First-principles data

BEEF-vdW predicts that rhombohedral Bi [R-3m, no. 166] has a volume of 39 Å³/atom. Experimentally, it has a volume of 35.38 Å³/atom (diffraction). rev-vdW-DF2 predicts that α-Na2B4O7 [P-1] has a unit cell dimension a of 6.546 angstrom, a unit-cell edge length b of 8.614 angstrom, a unit-cell parameter c of 10.494 angstrom, an angle between the b and c axes of 93.32 deg, a beta of 94.86 deg and an interaxial angle gamma of 90.66 deg. r2SCAN+D3 gives B2 AgMg [Pm-3m, no. 221] a volume of 18 Å³/atom. When AgMg (Pm-3m) is measured, the volume is 18.00 Å³/atom (diffraction). r2SCAN+D3 gives CsCl-type LuPd a formation enthalpy of -0.9 eV per atom. LDA predicts that KNbO3 [Pm-3m, no. 221] has a volume of 12 Å³/atom. As measured, KNbO3 (P4mm) has a volume of 12.98 Å³/atom (diffraction). r²SCAN gives skutterudite CoAs3 [Im-3] a unit cell dimension a of 8.205 angstrom. When CoAs3 (Im-3) is measured, a = 8.208 Å (skutterudite, 298 K). vdW-DF3-opt2 predicts that chalcopyrite CuInSe2 has a sound velocity, longitudinal of 3.89 km/s, a transverse sound velocity v_t of 1.91 km/s and a Debye temperature of 216 K. Measurements on it find a longitudinal speed of sound of 3.77 km/s (diamond-like, literature experiment), a transverse speed of sound of 1.982 km/s (polycrystal, 295 K, ultrasonic pulse-echo) and a Debye temperature of 222 K. revPBE+D3 gives GdRh [Pm-3m] a volume of 20 Å³/atom. In experiments on it, the volume is 20.27 Å³/atom (diffraction). PBEsol predicts that rock-salt KCl [Fm-3m] (on the r2SCAN+rVV10 structure) (remark: on the structure from r²SCAN+rVV10) has an ε_∞ of 2.39. When it is measured, the electronic permittivity is 2.13 (NaCl structure, square of refractive index). LC-ωPBE gives Ruddlesden–Popper O7Sr3Ti2 [I4/mmm, no. 139] (geometry optimized with r2SCAN) a calculated energy gap of 8.7 eV. As measured, O7Sr3Ti2 (I4/mmm) has an optical gap of 3.22 eV (taken as an indirect gap, at an unstated temperature, by photocurrent spectroscopy). r2SCAN0 gives hexagonal O3Pr2 (geometry optimized with r2SCAN) (remark: 4f levels left out) a calculated direct band gap of 6.56 eV. HSE06 gives K2O4W [C2/m, no. 12] a volume of 19 Å³/atom. In experiments on it, the volume is 18.36 Å³/atom (diffraction). G0W0 from r2SCAN, plus r2SCAN's shift by spin-orbit coupling predicts that α-CsCl [Pm-3m] (on the r2SCAN+rVV10 structure) has a calculated direct band gap of 8.34 eV. Measurements on it find a band gap of 8.2 eV. r2SCAN+rVV10 predicts that BaO11V6 [P63/mmc, no. 194] has a volume of 11 Å³/atom. revPBE+D3 predicts that T′-CuNd2O4 [I4/mmm, no. 139] has a volume of 14 Å³/atom. In the lab, it shows a volume of 13.57 Å³/atom (293 K, diffraction). PBE+U predicts that CuFeS2 [I-42d] has a volume of 19 Å³/atom. Experiment gives it a volume of 18.22 Å³/atom (diffraction). AM05 predicts that zircon ErO4V has a C33 of 321 GPa, a C44 of 47.4 GPa and a C66 of 21.2 GPa. In experiments on it, the C33 is 313 GPa (Brillouin scattering), the C44 is 50.1 GPa (Brillouin scattering) and the C66 is 17.7 GPa (Brillouin scattering). OFR2 predicts that F3Sb [Ama2, no. 40] has a unit cell dimension a of 7.147 angstrom, a unit-cell edge length b of 7.374 angstrom and a unit-cell parameter c of 4.862 angstrom. In experiments on it, a = 7.26, b = 7.46, c = 4.95 Å (single crystal, single-crystal diffraction, on the paper's own axes). r2SCANh gives Bi2PbS4 [Pnma, no. 62] (remark: it relaxed far from the starting structure) a calculated direct band gap of 1.87 eV. PET-OMATPES (a learned potential that was trained on r2SCAN), at its own relaxed structure and not DFT's gives berndtite (S2Sn) [P-3m1, no. 164] a volume of 24 Å³/atom. r2SCAN+D3 predicts that perovskite O3TiY has a C33 of 300 GPa, a C44 of 77.6 GPa and a C66 of 102 GPa. BLYP gives hexagonal Fe2P a B_0 of 184 GPa. As measured, it has a bulk modulus of 165 GPa (powder). rVV10 predicts that rutile MnF2 [P42/mnm] has a C33 of 156 GPa, a C44 of 24.8 GPa and a C66 of 65.5 GPa. In the lab, it shows a C33 of 165.3 GPa (295 K, average of earlier room-temperature measurements), a C44 of 32.01 GPa (single crystal, 200 K, ultrasonic velocity) and a C66 of 67.7 GPa (rutile, single crystal, ultrasonic light diffraction). vdW-DF2 predicts that α-Co [P63/mmc, no. 194] has a spin moment at the Co site of 1.69 μ_B. Experimentally, Co (P63/mmc) has an ordered moment of 1.71 μB (powder, for Co).